DFT (r2SCAN) run on tetragonal NiCo (P4/nmm, tetragonal) finished: density of states N(E) averaged over approximately E_F ± 0.4 eV = 0.955 states/eV per atom, spin polarisation near the Fermi level = -72.96 %, maximum site-projected spin moment = 1.910 μB [lab value: NiCo (alloy, Fm-3m): ordered moment 1.8 μB (for Co, neutron diffuse scattering)]
DFT (r2SCAN) run on tetragonal InTlHf2Sc4 (P4/mmm, tetragonal), superlattice with 1/1 periodicity finished: density of states N(E) averaged over approximately E_F ± 0.4 eV = 0.931 states/eV per atom